Calculated properties

crystal	space group	case	theory	result	experimental value
Rb2NaMnCl6	P21/c	-	r2SCAN+U	calculated energy band gap 0.43 eV	-
TaU2	P6/mmm	-	PET-OMat, harmonic (on a structure that the potential relaxed and DFT didn't)	lowest zone-center optical phonon frequency (MLIP, imaginary shown as negative) 75 cm-1; maximum phonon frequency at Γ from a machine-learned interatomic potential (no NAC) 143 cm-1; minimum phonon frequency over cell-doubling q-points with a machine-learned interatomic potential (negative values denote imaginary frequencies) -69 cm-1; most negative phonon frequency (MLIP, 0 if no imaginary modes) -69 cm-1; maximum phonon frequency (machine-learning potential) 176 cm-1	-
Cs2PdBiP	Ama2	-	DFT-HSE06	calculated energy band gap 1.34 eV	-
Fe8N	I4/mmm	-	phonons alone in PBEsol, with the spins held in order, at 300 K	resistivity due to electron-phonon scattering at 300 K 30.50 μΩ·cm; electronic mean free path ℓ (300 K, phonon scattering only) 5.2 nm	Fe8N (α''-martensite, bct, I4/mmm): resistivity = 30 μΩ cm (film)
PtNiGd2	Amm2	-	DFT-r2SCAN	mass density 10.90 g/cc; energy relative to the most stable decomposition products -1 meV per atom; cohesive energy (E_coh) 5.39 eV atom⁻¹; N(EF) 0.63 per eV per atom	-
WB6	C2221	-	DFT-PBE	mass density 7.51 g/cc; cohesive energy (E_coh) 6.63 eV atom⁻¹; N(EF) 0.02 per eV per atom	-
AlLiS2	Pna21	wavelength: 2090	crystal optics for second-harmonic generation (r2SCAN's bands, shifted to HSE06's gap)	birefringence (λ = 2090 nm) 0.031; shortest phase-matching SHG output wavelength 661 nm	-
AuBiTe2	P3m1	-	r2SCAN+rVV10	formation enthalpy -0.08 eV atom⁻¹	-
Ni2CuO3	C2/m	-	DFT-HSE06	maximum local magnetic moment 1.68 Bohr magnetons; magnetisation μ0M 0.00 T	-
WAg2S4	I-42m	-	DFT-HSE06	calculated energy band gap 2.13 eV	-
AlNi4La	P-6m2	-	DFT-r2SCAN	mass density 7.53 g/cc; energy relative to the most stable decomposition products 53 meV per atom; cohesive energy (E_coh) 4.72 eV atom⁻¹; N(EF) 0.59 per eV per atom	-
NbCo8S8	Fm-3m	-	DFT-PBEsol	formation enthalpy -0.53 eV atom⁻¹	-
Li2ZnB2O5	Cmc21	-	DFT-r2SCAN	mass density 3.21 g/cc; energy relative to the most stable decomposition products 36 meV per atom; cohesive energy (E_coh) 5.46 eV atom⁻¹	-
hexagonal Na3P	P63/mmc	gap: HSE06, wavelength: 589, thickness: 500	r2SCAN with independent particles and HSE06's gap, where absorption reaches 1 per μm	E(α = 1 μm⁻¹) 1.25 eV	-
La2SnTe3	P42/nmc	-	DFT-PBEsol	mean linear thermal expansion coefficient at 300 K (full QHA, PBEsol) 14.7 ppm/°C; fraction of the positive thermal expansion canceled by negative-Grüneisen modes at 300 K (PBEsol) 0.0 %	-
MgFe6Ge6	P6/mmm	-	DFT-r2SCAN	maximum local magnetic moment 2.49 Bohr magnetons; magnetisation μ0M 0.00 T; unsigned degree of spin polarisation at EF 0.0 %; energy of the lowest non-ferromagnetic order relative to the ferromagnetic state -32 meV per magnetic atom	ordered moment = 1.59 μB (for Fe, powder neutron diffraction)